Simulation summary

We ran PET-MAD-S 1.6 (machine-learned potential) on hexagonal pentatantalum trisilicide and found that its formation enthalpy is -0.5 eV/atom. In the lab, Ta5Si3 (I4/mcm) shows a formation enthalpy of -335 kJ/mol (298 K).
We ran MS2 on HgSnSTe [Amm2] and found that its calculated VBM–CBM gap is 0.0 eV.
We ran optB88-vdW on ZrNbO<sub>4</sub> [P-4m2] and found that its average DOS within approximately ±0.2 eV of the Fermi level is 0.660 states/eV per atom.
When Mg4N [Pm-3m] is calculated with revPBE, the average DOS within approximately ±0.2 eV of the Fermi level is 0.382 states/eV per atom, the G<sub>H</sub> is 38.88 GPa, the modulus of elasticity (Hill average) is 95.82 GPa, the stiffness matrix element C11 is 93.83 GPa, the stiffness matrix element C12 is 42.58 GPa and the stiffness matrix element C44 is 51.42 GPa.
We ran SevenNet-l3i5 (machine-learned potential) on KTlBr2 [P-3m1] and found that its atomic volume is 39 A^3/atom.
We ran SCAN on Ge<sub>2</sub>Si [P3m1] and found that its calculated VBM–CBM gap is 0.3 eV.
When ordered Hg<sub>0.5</sub>Cd<sub>0.5</sub>S<sub>0.5</sub>Te<sub>0.5</sub> [R3m] (on the lattice of HgZnSTe) is calculated with rSCAN, the calculated VBM–CBM gap is 0.0 eV.
When Ni<sub>4</sub>Bi<sub>3</sub>Sb [P-3m1] (P-3m1 order with 50% unlike pairs) is calculated with MACE-MPA-0 (machine-learned potential), the transverse elastic wave velocity in the polycrystal is 2.083 km/s and the θ<sub>D</sub> from the mean sound velocity is 257.2 K.
We ran SevenNet-l3i5+D3(BJ) (machine-learned potential) on aluminum monoxycarbide (Al<sub>2</sub>CO) [Ima2] and found that its bulk modulus B is 174 GPa.
When ordered W<sub>0.5</sub>Mo<sub>0.5</sub>N [R3] (+1.2% biaxial strain in the (11-20) plane) is calculated with PBEsol, the atomic volume is 10 A^3/atom.
We ran PET-MAD-S 1.6 (machine-learned potential) on zinc-blende cadmium sulphide (at 4 GPa) and found that its atomic volume is 24 A^3/atom. Experiment gives CdS (F-43m) at ambient pressure a volume of 24.81 Å³/atom (diffraction).
When Co<sub>3</sub>Ag [P-6m2] is calculated with LDA, the total magnetic moment per atom is 1.1 μB/atom.